Formula & Symmetry & System & Theory & Remark & Result & measured \\
\hline
tetragonal Au$_2$PtMn & P4/mmm & - & DFT (r2SCAN) & not the ground state & lowest optical phonon at the zone centre (negative if imaginary) 89.85 cm⁻¹ & - \\
triclinic C$_6$H$_5$FN$_2$ & P$\bar{1}$ & at 4 GPa & HSE06+D3 & - & computed band gap 4.39 eV & - \\
tetragonal Sn$_2$MgLu & P4/nmm & - & PET-OMAD-S (machine-learned potential) & - & volume 23.7 Å³ per atom & - \\
WNi & Pmma & - & PET-OMat-S (machine-learned potential) & - & volume 13.3 Å³ per atom & - \\
ZnTe & F-43m & - & PET-OMAD-S (machine-learned potential) & - & energy relative to the P63mc (form 1) structure -1.38 meV/atom & - \\
monoclinic V$_2$OF$_5$ & C2 & -3.6% (001) biaxial strain, out-of-plane dimension fixed & DFT (r2SCAN) & - & mean distance to the nearest neighbour 1.860 Å & - \\
orthorhombic AgH$_2$OCl & Pmma & +2% (001) biaxial strain, out-of-plane dimension fixed & DFT-LDA & doubtful & hole mass (harmonic mean over directions) 1.004 m_e & - \\
monoclinic HgMg$_2$O$_3$ & C2/m & - & MACE-MPA-0 (machine-learned potential) & - & formation energy -1.85 eV per atom & - \\
trigonal V$_4$SeTe$_7$ & P3m1 & - & r2SCAN+rVV10 & - & density of states within about 0.4 eV of the Fermi level 0.298 states/eV per atom; spin polarisation near the Fermi level 38.95 %; largest spin moment on one atom 1.290 μB & - \\
CaHfSe3 & Amm2 & - & hybrid DFT (HSE06) & - & computed smallest direct gap 1.328 eV; median energy of the optical transitions 4.245 eV & - \\
BaIrPtSe6 & P312 & - & DFT (r2SCAN) & - & density 6.382 g/cm³; mean distance to the nearest neighbour 2.554 Å; lattice constant a 6.386 Å; lattice constant c 7.355 Å; mean distance from the Se site to its 2 nearest neighbours 2.468 Å & - \\
KInMo2O8 & P-3m1 & - & hybrid DFT (HSE06) & - & computed smallest direct gap 5.807 eV & - \\
LiNbIrIn & F-43m & - & hybrid DFT (HSE06) & - & formation energy -0.58 eV per atom & - \\
trigonal FeCaRbCsH$_6$ & P3m1 & - & DFT (r2SCAN) & - & shear modulus (Hill average) 10.56 GPa; Young's modulus (Hill average) 26.13 GPa; elastic constant C11 28.22 GPa; elastic constant C12 9.80 GPa; elastic constant C13 0.85 GPa & - \\
hexagonal NiZr$_2$As$_2$ & P6$_3$/mmc & - & PET-OMat-S (machine-learned potential) & - & bulk modulus 128 GPa & - \\
orthorhombic CAuClSe & Cmcm & - & HSE06+D3 & - & lattice constant a 4.151 Å; lattice constant b 17.18 Å; lattice constant c 6.626 Å; density 4.545 g/cm³; mean distance to the nearest neighbour 1.856 Å; shortest distance from Au to its first shell of neighbours 1.883 Å & - \\
cubic In$_3$S$_4$ & Fd$\bar{3}$m & ε_[001] = +0.5%, uniaxial & DFT (PBEsol) & - & volume 23.7 Å³ per atom & unstrained In3S4 (Fd-3m): volume 22.02 Å³/atom (diffraction) \\
Fr2NiH4 & I4/mmm & at 3 GPa & DFT (PBEsol) & - & volume 19.5 Å³ per atom & - \\
Hf2CAs & P63/mmc & -2% biaxial strain in the (0001) plane & HISS & - & volume 15.3 Å³ per atom & - \\
Li4Hf2Se5S & Pm & - & DFT (PBEsol) & - & density 5.737 g/cm³; mean distance to the nearest neighbour 2.594 Å; lattice constant a 6.679 Å; lattice constant b 3.765 Å; lattice constant c 9.347 Å; β of the conventional cell 91.40 ° & - \\
rhombohedral BiTh & R$\bar{3}$m & - & DFT (PBEsol) & - & formation energy -0.30 eV per atom & - \\
monoclinic BaAs$_2$O$_6$ & C2/c & ε_[001] = +1.5%, uniaxial & SevenNet-0+D3(BJ) (machine-learned potential) & - & volume 14.4 Å³ per atom & - \\
tetragonal Pt$_4$Ba$_2$GeSb$_3$ & P$\bar{4}$m2 & biaxially strained by +1.6% in the (110) plane & DFT (r2SCAN) & doubtful & density of states within about 0.2 eV of the Fermi level 0.542 states/eV per atom & - \\
Li2MnSnSe4 & I-4 & - & PET-OMat-S (machine-learned potential) & - & bulk modulus 30 GPa & - \\